With r2SCAN+rVV10, we obtain for rhombohedral AsSb₂Te₄ [R3̄m, No. 166] (remark: without LO-TO splitting) a top optical phonon of 156 cm-1.
Calculations on tetragonal Ni₂PdSi₂ [I4/mmm, No. 139] with r2SCAN yield an energy of formation of -0.29 eV/atom.
With r2SCAN+rVV10, we obtain for trigonal Sn₃Br₄I₂ [P3̄m1, No. 164] (under biaxial strain of +2% in the (0001) plane) (remark: doubtful: the result may have an error that comes from the set-up or the analysis) a mean electron mass of 0.59 m_e.
Calculations on monoclinic Gd₃SbO₃ [C2/m, No. 12] (under an applied pressure of 20 GPa) with PBEsol (remark: not the ground state) yield a volume of 15.8 Å³/atom. As measured, Gd3SbO3 (C2/m) at ambient pressure has a volume of 19.30 Å³/atom (293 K, diffraction).
Calculations on Ca3VN3 [Cmcm] with r2SCAN yield an energy of formation of -1.29 eV/atom.
Calculations on MnCuGa2 [P4/mmm] with MACE-MPA-0 (machine-learned potential) yield a lowest optical phonon at the zone centre (negative if imaginary) of 85.61 cm⁻¹.
With PBEsol, we obtain for BiInF6 [R-3] (remark: doubtful: it relaxed to a cell whose proportions differ from the given one's by over 8%) an elastic Debye temperature of 194.3 K.
With HSE06+D3(BJ), we obtain for VW3Se8 [Pmm2] (-1% biaxial strain in the (010) plane) a density of states within about 0.4 eV of the Fermi level of 0.171 states/eV per atom.
Calculations on tetragonal Sr₃AsClBr₂ [P4/mmm, No. 123] with r2SCAN yield a shear modulus (Hill average) of 21.45 GPa, a Young's modulus (Hill average) of 52.94 GPa, an elastic constant C11 of 82.25 GPa, an elastic constant C12 of 10.04 GPa and an elastic constant C13 of 8.83 GPa.
With LDA, we obtain for monoclinic ZnPt₂Si₂ [C2/m, No. 12] an energy of formation of -0.53 eV/atom.
With PET-OMat-S (machine-learned potential), we obtain for trigonal Al₆YEu₂Ge₆ [P3̄1m, No. 162] (remark: without LO-TO splitting) a top optical phonon of 288 cm-1.
With r2SCAN, we obtain for monoclinic Zn₂Sr₂As₃ [C2/m, No. 12] ((001) biaxial strain, ε∥ = -3.6%, ε⊥ = 0) an energy relative to the unstrained cell of 29.85 meV/atom and a mean in-plane stress, positive in tension of -5.833 GPa.
Calculations on tetragonal TaHfGe [P4/nmm, No. 129] (under an applied pressure of 2.5 GPa) with M11-L yield a density of states within about 0.2 eV of the Fermi level of 0.351 states/eV per atom.
With PBEsol, we obtain for rhombohedral Sn₂Cu₄MgSr [R3̄m, No. 166] a volume of 18.6 Å³/atom.
With r2SCAN+D3(BJ), we obtain for CB4Cl6O [R3m] (at 1 GPa) a mean electron mass of 2.88 m_e.
With HSE06+D3(BJ), we obtain for monoclinic C₆H₉N₃S₂ [P2₁, No. 4] (under biaxial strain of +2.4% in the (001) plane) a mean electron mass of 2.63 m_e.